Simulation summary

| Compound | Symmetry | Case | Theory | Remark | Result | measured |
|---|---|---|---|---|---|---|
| Mo3WO12 | Cm | -1.2% biaxial strain in the (001) plane | r2SCAN+SOC | - | energy relative to the unstrained structure 2.198 meV per atom; mean in-plane normal stress in the tension-positive convention -2.207 GPa | - |
| orthorhombic TiF<sub>4</sub> | Fdd2 | - | r2SCAN | - | low-frequency dielectric constant 10 | - |
| rhombohedral Sn<sub>4</sub>NiCu | R-3m | - | HSE06 | without LO-TO splitting | ω<sub>max</sub>(Γ) 160 cm-1 | - |
| rhombohedral ZrPbO<sub>3</sub> | R3m | - | HSE12s | - | theoretical energy band gap 4.3 eV | - |
| tetragonal Pt<sub>2</sub>FeMg | P4/mmm | - | PBEsol | - | electronic DOS in a window of about ±0.2 eV centered on the Fermi energy 0.515 states/eV per atom; Fermi velocity averaged over the Fermi surface 5.142 10⁵ m/s; spin polarization near E<sub>F</sub> -43.26 %; maximum local spin moment 2.981 μB | - |
| orthorhombic Ga<sub>3</sub>GeSe<sub>2</sub> | Immm | - | r2SCAN | - | lowest Γ-point phonon frequency excluding acoustic modes (imaginary reported as negative) 15.42 cm-1 | - |
| hexagonal ordered Ba<sub>0.5</sub>Sr<sub>0.5</sub>ZrO<sub>3</sub> | P-6m2 | - | PBEsol | - | volume 15 Å^3/atom | - |
| spinel In<sub>2</sub>CdO<sub>4</sub> | Fd-3m | (110) in-plane biaxial strain of +1% | PBEsol | without LO-TO splitting | ω<sub>max</sub>(Γ) 572 cm-1 | - |
| tetragonal GaIrMg | I4mm | - | HSE06 | - | formation enthalpy -0.5 eV/atom | - |
| orthorhombic CuAgLi | Imm2 | constrained to the AuAgCu lattice | r2SCAN | - | average nearest-neighbor distance 2.720 Å; mean Li-site bond distance (CN = 12) 2.817 Å | - |
| cubic Cu<sub>3</sub>PSe<sub>4</sub> | P-43m | - | HSE03 | - | volume 21 Å^3/atom | Cu3PSe4 (Pmn21): volume 20.39 Å³/atom (diffraction) |
| triclinic Hg<sub>2</sub>AsI<sub>2</sub> | P-1 | pressure: 4 GPa | rVV10 | - | lowest Γ-point phonon frequency excluding acoustic modes (imaginary reported as negative) 26.71 cm-1 | - |
| orthorhombic BrF<sub>5</sub> | Cmc2<sub>1</sub> | pressure: 4.5 GPa | MACE-MPA-0+D3(BJ) (machine-learned potential) | doubtful: it relaxed to a cell whose proportions differ from the given one's by over 8%; without LO-TO splitting | ω<sub>max</sub>(Γ) 665 cm-1 | - |
| Zr2P2TeSe | Imm2 | - | r2SCAN | - | lowest Γ-point phonon frequency excluding acoustic modes (imaginary reported as negative) 107.7 cm-1 | - |
| Ba2CN2Cl2 | C2/m | - | PBEsol | - | electron effective mass 0.48 mₑ | - |
| tetragonal AlGa<sub>2</sub>BAs<sub>4</sub> | P-42m | - | r2SCAN | - | cell length a 5.471 Å; unit-cell edge length c 5.432 Å; density 4.870 g/cm^3; average nearest-neighbor distance 2.266 Å | - |